PBE run on tetragonal AsCuMn (space group P4/nmm) finished: lattice parameter a = 3.684 Å, lattice constant c = 6.417 Å, calculated density = 7.376 g/cc, average nearest-neighbour interatomic distance = 2.462 Å, distance from manganese to the closest atom in its first coordination shell = 2.421 Å, longest Mn–neighbour distance in the first coordination sphere = 2.903 Å [expt.: AsCuMn (P4/nmm): a = 3.82, c = 6.318 Å (film, X-ray diffraction)]